MACE-MPA-0+D3(BJ) (machine-learned potential) gives BiLiO₆Sc₂ (space group R3) a c44 of 52.90 GPa, a Poisson's ratio (Hill) of 0.292, a polycrystalline longitudinal sound velocity of 5.899 km/s, a speed of sound (shear waves, polycrystal) of 3.198 km/s and an elastic Debye temperature θD of 460.3 K. HISS predicts that Cs₄CuO₂RbTe (space group P4/mmm) has an atomic volume of 36.4 Å^3/atom. HSE06 hybrid DFT gives HCl (hydrogen chloride) (space group P6₃mc) (remark: without LO-TO splitting) a highest Γ-point phonon frequency of 2944 1/cm. Experiment gives HCl (Cmc21) a highest zone-centre phonon of 2748 cm⁻¹ (77 K, vibrational spectroscopy). LDA (VWN) predicts that L10 PdZn (space group P4/mmm) has a DOS near EF (about ±0.4 eV) of 0.323 states/eV per atom.